RuIr in P-6m2 (-2% biaxial strain in the (0001) plane) was studied in GGA-PBEsol, where its unit-cell edge length a equals 2.654 Å, its length of lattice vector c equals 4.355 Å, its density equals 18.33 g/cc, its mean nearest-neighbor separation equals 2.654 Å, its shortest Ru–neighbor distance in the first coordination shell equals 2.654 Å and its longest Ru–neighbour distance in the first coordination sphere equals 2.663 Å.

Lu2SiO5 in P21/c (-2.25% biaxial strain in the (001) plane, other dimensions held) was studied in GGA-PBE, where its m_e* equals 0.51 m₀.

In experiments on MgS (cubic, Fm-3m), the density is 2.68 g/cm³ (298 K). Within r²SCAN, MgS in P63mc is found to have a density of 2.073 g/cc, a mean nearest-neighbor separation of 2.446 Å, a unit-cell edge length a of 4.008 Å, a length of lattice vector c of 12.98 Å and an average distance from the Mg site to its 4 nearest neighbors of 2.448 Å.

Within PBE+U, EuSr2WO6 in P21/c is found to have a unit-cell edge length a of 5.898 Å, a b-axis lattice constant of 6.128 Å, a length of lattice vector c of 10.31 Å and a cell angle beta (conventional cell) of 124.8 deg.

As measured, GaP (P63mc) has a band gap of 2.19 eV (nanostructure, film, 10 K, photoluminescence excitation). wurtzite GaP was studied in HSE, where its computed minimum direct band gap equals 2.085 eV.

Within rSCAN, CsRb3H2Br2 in I4/mmm is found to have a computed minimum direct band gap of 3.325 eV.

Within GGA-PBEsol, CuCo5O8 in F-43m is found to have a maximum spin magnetic moment on a single atom of 2.315 μB.

Ti5C2N3 in I4/mmm (-1% biaxial strain in the (110) plane) was studied in GGA-PBE, where its electronic density of states near the Fermi level (within about 0.2 eV) equals 0.328 states/eV per atom, its elastic strain energy equals 3.845 meV per atom and its average of the two in-plane principal stresses (tension taken as positive) equals -6.619 GPa.

HfSiO4 in Cmmm (on the lattice of HfGeO4) was studied in HSE06@PBE, where its computed minimum direct band gap equals 3.651 eV.

Within GGA-PBEsol, ordered Ge0.5Si2.5N4 in I-4 (+0.8% biaxial strain in the (001) plane) is found to have a perpendicular strain ε_⊥ along the (001) normal of -0.891 %.

ordered WS0.75Se1.25 in P3m1 (-1% biaxial strain in the (0001) plane) was studied in rev-vdW-DF2, where its m_e* equals 0.49 m₀.

Co5CuSn2 in Pmm2 was studied in GGA-PBE, where its computed band-gap energy equals 0.00 eV.

Within GGA-PBE, ordered AlP0.5As0.5 in P-4m2 is found to have a cell volume per atom of 22.2 Å³/atom.

Within GFN1-xTB (tight binding), GeSi2N4 in Pm (-2.25% biaxial strain in the (010) plane, other dimensions held) is found to have a hole effective mass (harmonic mean over directions) of 1.895 m₀, an elastic strain energy of 16.19 meV per atom and an average of the two in-plane principal stresses (tension taken as positive) of -10.19 GPa.

GaAl5N3As3 in P3m1 was studied in PET-OMat-S (machine-learned potential), where its cell volume per atom equals 16.3 Å³/atom.

When Ca2NH (Fd-3m) is measured, the volume is 16.28 Å³/atom (293 K, diffraction). Within PET-OMAD-S (machine-learned potential), Ca2NH in P-3m1 is found to have a cell volume per atom of 15.7 Å³/atom.

Within PBE+U, ErMn2F8 in I-42m is found to have a unit-cell edge length a of 5.036 Å and a length of lattice vector c of 11.07 Å.

Ca2NiMoSb4 in P-4m2 (at 6 GPa) was studied in GGA-PBE, where its computed band-gap energy equals 0.00 eV.

Ag12Sn3Sb in Pmm2 was studied in r²SCAN, where its longest Sn–neighbour distance in the first coordination sphere equals 3.061 Å.

Within GGA-PBEsol, CsBaI3 in Pnma (-2.25% uniaxial strain along [001], other dimensions held) is found to have a m_e* of 0.88 m₀.

Within PET-OMAD-S (machine-learned potential), Ca4BiAs in I4mm (at 2 GPa) is found to have a cell volume per atom of 27.7 Å³/atom.

Within GGA-PBE, orthorhombic NiSi in Pnma (-3% biaxial strain in the (001) plane, other dimensions held) is found to have a mean nearest-neighbor separation of 2.250 Å, a shortest Ni–neighbor distance in the first coordination shell of 2.250 Å and a longest Ni–neighbour distance in the first coordination sphere of 2.670 Å.

Within PET-MAD-S 1.6 (machine-learned potential), YSc2As3 in P4/mmm is found to have a cell volume per atom of 22.1 Å³/atom.

Ca2AlTaO6 in I4/m (at 4 GPa) was studied in RPBE, where its computed minimum direct band gap equals 4.254 eV.

When In (face-centred tetragonal, I4/mmm) is measured, the density is 7.31 g/cm³ (293 K). bcc In was studied in GGA-PBEsol, where its density equals 7.422 g/cc, its mean nearest-neighbor separation equals 3.220 Å, its unit-cell edge length a equals 3.718 Å and its average distance from the In site to its 8 nearest neighbors equals 3.220 Å.

NiAgCuAl in F-43m was studied in SevenNet-0 (machine-learned potential), where its second-order elastic constant C11 equals 133.0 GPa, its second-order elastic constant C12 equals 133.2 GPa and its second-order elastic constant C44 equals 48.71 GPa.

Within LDA, beta-Li3AsO4 (+2.4% uniaxial strain along [001]) is found to have a m_e* of 0.60 m₀.

FeIrMn2 in Fm-3m (+1% uniaxial strain along [001], other dimensions held) was studied in MS2, where its electronic density of states near the Fermi level (within about 0.2 eV) equals 0.606 states/eV per atom, its mean Fermi speed equals 3.758 10⁵ m/s, its spin polarisation in the vicinity of the Fermi level equals 84.64 % and its maximum spin magnetic moment on a single atom equals 3.276 μB.

In experiments on MgZn2 (ε), the formation enthalpy is -32.7 kJ/mol, or -0.113 eV/atom. Within GGA-PBEsol, C15 MgZn2 (started as Fd-3m) is found to have a formation energy of -0.14 eV atom⁻¹.

Sn4GeSe10 in P-3m1 (+1.2% uniaxial strain along [1-100]) was studied in PBE+D3(BJ), where its cell volume per atom equals 24.9 Å³/atom.

delafossite CuRhO2 in R-3m (+3% biaxial strain in the (0001) plane) was studied in GGA-PBEsol, where its lowest optical phonon frequency at Γ (imaginary shown as negative) equals 137.0 1/cm.

Within GGA-PBE, Li2InAs in P63/mmc (at 2 GPa) is found to have an electronic density of states near the Fermi level (within about 0.2 eV) of 0.399 states/eV per atom.